{"formula": "face-centered cubic Ir", "xc": "LDA", "electronic DOS in a window of about ±0.4 eV centered on the Fermi energy [states/eV per atom]": 0.907}
{"formula": "C1 Ca1 N2", "sg": "R3̄m, #166", "xc": "PBE0@PBE", "theoretical smallest direct gap [eV]": 6.402}
{"formula": "argutite (GeO₂)", "case": "(001)-plane biaxial strain: +1%, cell clamped out of plane", "xc": "rigid-ion Morse (force field)", "strain energy per atom [meV atom⁻¹]": 3.495, "average in-plane stress (tensile positive) [GPa]": 5.751}
{"formula": "hcp Mg", "sg": "P6₃/mmc, #194", "xc": "PBEsol", "electronic DOS in a window of about ±0.2 eV centered on the Fermi energy [states/eV per atom]": 0.425, "average Fermi velocity [10⁵ m/s]": 9.393, "GH [GPa]": 19.45, "E_Hill [GPa]": 49.85, "elastic constant C11 [GPa]": 62.50, "elastic constant C12 [GPa]": 27.09, "measured": "shear modulus 16.5 GPa (hcp), Young's modulus 45 GPa (soft), C11 58.6 GPa (single crystal), C12 25.7 GPa (hexagonal, single crystal, 298 K, adiabatic)"}
{"formula": "niccolite (NiAs)", "case": "-1.5% strain applied along the [0001] axis", "xc": "CHGNet 0.3.0 (machine-learned potential)", "V/N [Å³/atom]": 14.3, "measured": "unstrained NiAs (P63/mmc): volume 14.07 Å³/atom (diffraction)"}
{"formula": "orthorhombic FeS₂", "xc": "PET-OMAD-S (machine-learned potential)", "bulk modulus [GPa]": 163, "measured": "bulk modulus 146.5 GPa (marcasite, 298 K, DAC XRD compression)"}
{"formula": "α-Zr", "sg": "P6₃/mmc, #194", "case": "-1% isotropic strain within the (0001) plane", "xc": "r2SCAN", "theoretical band gap [eV]": 0.00, "measured": "unstrained Zr (hexagonal, P63/mmc): band gap 0 eV (a metal, no gap)"}
{"formula": "AlB2-type TiB₂", "sg": "P6/mmm, #191", "xc": "r2SCAN", "lowest Γ-point phonon frequency excluding acoustic modes (imaginary reported as negative) [cm^-1]": 520.1, "e-ph resistivity at 300 K (I ∥ ab) [μΩ·cm]": 6.399, "c-axis resistivity due to electron-phonon scattering at 300 K [μΩ·cm]": 8.089, "λep": 0.126, "electronic MFP λe (T = 300 K) [nm]": 37.45, "measured": "resistivity 7 μΩ cm, resistivity 6.5 μΩ cm (single crystal, along c, 293 K)"}
{"formula": "zinc-blende InP", "sg": "F-43m", "xc": "PBE0@PBE", "theoretical band gap [eV]": 1.98, "measured": "band gap 1.34 eV (cubic, 293 K)"}
{"formula": "AuIn2", "sg": "Fm-3m", "case": "+0.5% uniaxial strain along [001]", "xc": "PBE", "V/N [Å³/atom]": 24.8, "measured": "unstrained AuIn2 (Fm-3m): volume 22.91 Å³/atom (diffraction)"}
{"formula": "TaMo", "sg": "Pm-3m", "case": "1 + 1 superlattice", "xc": "PBE", "V/N [Å³/atom]": 16.8}
{"formula": "Mo3 Ti2", "sg": "R3̄m, #166", "xc": "PBEsol", "remark": "doubtful", "free-carrier plasma energy in the ab plane [eV]": 4.126}
{"formula": "InGaN2", "sg": "P3m1", "case": "+2.4% biaxial strain in the (0001) plane", "xc": "PBEsol", "remark": "doubtful: the gap is so narrow that the bands may be inverted", "directionally averaged hole effective mass (harmonic mean) [mₑ]": 0.125}
{"formula": "Al1 As1 B1 N1", "sg": "R3m, #160", "case": "+0.8% isotropic strain within the (101̄0) plane", "xc": "PBEsol+D3", "remark": "doubtful: the gap is so narrow that the bands may be crossed or inverted", "theoretical band gap [eV]": 0.02}
{"formula": "Al2 Ga1 P3", "sg": "I4̄m2, #119", "xc": "GFN1-xTB (tight binding)", "V/N [Å³/atom]": 21.8}
{"formula": "Mo1 N2 Ti1", "sg": "P6₃/mmc, #194", "xc": "PBEsol", "remark": "without LO-TO splitting", "highest phonon wavenumber at q = 0 (without LO–TO splitting) [cm^-1]": 625}